First-principles data

N [P42/mnm] (at 1 GPa) was studied in DD-PBE0, where its calculated VBM–CBM gap equals 13.29 eV. Experiment gives N2 (Pa-3) an optical gap of 8.5 eV (film, 6 K, VUV absorption).
Within HSE06+D3(BJ), C2H7N3O2 [P-1] (at 1 GPa) is found to have a minimum optical phonon frequency ω_min at the Γ point (imaginary modes negative) of 73.24 cm⁻¹.
Within HSE06 hybrid DFT, CsTiSe2 [C2/c] (-2% biaxial strain in the (100) plane) is found to have a distance from cesium to the furthest atom in its first coordination sphere of 3.963 Å and a perpendicular strain ε_⊥ along the (100) normal of 1.791 %.
Mn6O [P-31m] was studied in DFT (PBEsol), where its mean density of states in a window of roughly ±0.2 eV centred on E_F equals 1.132 states/eV per atom, its Hill-averaged shear modulus G_H equals 124.0 GPa, its Young's modulus (Voigt–Reuss–Hill average) equals 327.7 GPa, its elastic stiffness coefficient c11 equals 435.5 GPa, its elastic stiffness coefficient c12 equals 216.4 GPa and its elastic stiffness coefficient c13 equals 241.6 GPa.